Computed values

Zn2SeS [Cm]; HSE06; calculated Eg: 2.89 eV
CuAu I, -1% uniaxial strain along [110]; GGA-PBEsol; calculated Eg: 0.00 eV
ZnFe2Y [R3m]; PBEsol+SOC; calculated Eg: 0.00 eV
zinc tin phosphide (ZnSnP2) [P-4m2]; HSE06; calculated Eg: 1.34 eV; vs experimental value: ZnSnP2 (chalcopyrite, I-42d): band gap 1.45 eV (300 K, direct, undoped)
Ga2AgCa3 [P4/mmm]; GAM; calculated Eg: 0.00 eV
cesium bismuth bromide perovskite, -1.5% biaxial strain in the (0001) plane; DD-r²SCANH; calculated Eg: 4.36 eV; vs experimental value: unstrained Cs3Bi2Br9 (P-3m1): optical gap 2.84 eV (spectroscopic ellipsometry)
strontium orthotitanate (Sr2TiO4) [Pbam]; GW (G₀W₀@PBEsol); calculated Eg: 4.50 eV; vs experimental value: Sr2TiO4 (I4/mmm): band gap 3.25 eV (powder, photoelectrochemical photocurrent spectrum)
dinickel boride (Ni2B) [I4/mcm]; HSE03; calculated Eg: 0.00 eV; vs experimental value: band gap 0 eV (metallic, no gap)
BiCu2CsCl6 [R-3], at 1 GPa; HSE06; calculated Eg: 3.58 eV
AlSCl [C2/m]; DD-r²SCANH; calculated Eg: 6.20 eV
SnSi5 [Imm2], -3% uniaxial strain along [001]; B3PW91; calculated Eg: 1.10 eV
L10 VIr [P4/mmm], -0.5% biaxial strain in the (100) plane; OFR2; calculated Eg: 0.00 eV
cubic perovskite CsMgCl3 [Pm-3m], at 1 GPa; GGA-PBEsol; calculated Eg: 4.26 eV; vs experimental value: CsMgCl3 (P63/mmc) at ambient pressure: band gap 8.5 eV
zinc-blende aluminum nitride, -0.75% uniaxial strain along [111]; LDA; calculated Eg: 3.19 eV; vs experimental value: unstrained AlN (zincblende, F-43m): band gap 5.34 eV
silicon diselenide (SiSe2) [I-42d]; HSE06; calculated Eg: 3.43 eV; vs experimental value: SiSe2 (phase not stated): band gap 2.4 eV
GaIn3As4 [P-43m], on the lattice of In3GaSb4; LDA; calculated Eg: 0.00 eV; vs experimental value: unstrained GaIn3As4 (alloy, F-43m): band gap 0.57 eV (13 K, photoluminescence)